crystal	space group	system	lab value	functional	remark	result
RuO4	C2/c	+1% biaxial strain in the (001) plane	-	PET-OMat-S+D3(BJ) (machine-learned potential)	-	volume per atom 15.9 Å³/atom
orthorhombic ordered Mg0.5Cd0.5	Pmma, No. 51	-	-	MACE-MPA-0 (machine-learned potential)	-	Hill shear modulus 16.27 GPa; VRH Young's modulus 42.79 GPa; Poisson's ratio (Voigt–Reuss–Hill average) 0.315; longitudinal sound velocity vl (polycrystalline) 3.378 km/s; aggregate shear-wave velocity VS 1.756 km/s; Debye temperature ΘD from the average sound velocity 210.4 K
FePd6Sb	P4/mmm	-	-	GGA-PBEsol	-	lattice parameter a 3.924 Å; lattice parameter c 7.799 Å; mass density 11.29 g/cm3; average nearest-neighbor distance ⟨dNN⟩ 2.723 Å; shortest Fe nearest-neighbour distance 2.705 Å; longest Fe–X distance (X = first-shell neighbor) 2.775 Å
tetragonal Co4Si	I4/m, No. 87	++− spin pattern	-	LDA (VWN)	doubtful	magnetization M 0.00 μ_B/atom
tetragonal Co2B	I4/mcm, No. 140	uniaxial [110] strain of +1%	unstrained Co2B (I4/mcm): volume = 8.85 Å³/atom (diffraction)	HSE12s	doubtful: it relaxed to a cell whose proportions differ from the given one's by over 8%	volume per atom 9.7 Å³/atom
hexagonal Fe6TiGe4Si2	P6/mmm, No. 191	-	-	HSE	-	magnetization M 0.02 μ_B/atom
FeAu2In	Pmmm	+1.5% uniaxial strain along [100]	-	HSE	-	average DOS within approximately ±0.4 eV of the Fermi level 0.290 states/eV per atom; largest local magnetic moment (spin contribution) 3.334 μ_B; strain-induced change in total energy 0.892 meV/atom; axial stress under uniaxial loading (tensile positive) 0.898 GPa
hexagonal ZnCaSi	P63/mmc, No. 194	-	-	N12-SX	-	average DOS within approximately ±0.2 eV of the Fermi level 0.136 states/eV per atom
CuAu-type InCuS2	-	+0.8% isotropic strain within the (001) plane	unstrained InCuS2 (chalcopyrite, I-42d): band gap = 1.5 eV	GW (G0W0 from HSE06)	-	calculated direct band gap 0.978 eV; median energy of optical transitions 5.583 eV
hexagonal GaIn2Mg3Ba3	P-62m, No. 189	+2% isotropic strain within the (11-20) plane	-	r2SCAN+SOC	-	average DOS within approximately ±0.2 eV of the Fermi level 0.847 states/eV per atom; strain-induced change in total energy 3.419 meV/atom; average in-plane stress (σxx + σyy)/2 (tensile > 0) 0.854 GPa
tetragonal CuAg3S2	I41/a, No. 88	+0.8% isotropic strain within the (001) plane	-	r²SCAN	-	strong-absorption onset (α = 10 μm⁻¹) 2.099 eV; 589 nm reflectivity 34.19 %; RI at 589 nm 3.751; RI at 193 nm 1.716; extinction coefficient κ (λ = 193 nm) 1.692
monoclinic Cu10Ag4PtNi	Pm, No. 6	uniaxial [001] strain of +1.5%	-	EAM (force field)	-	strain-induced change in total energy 1.433 meV/atom; axial stress under uniaxial loading (tensile positive) 2.265 GPa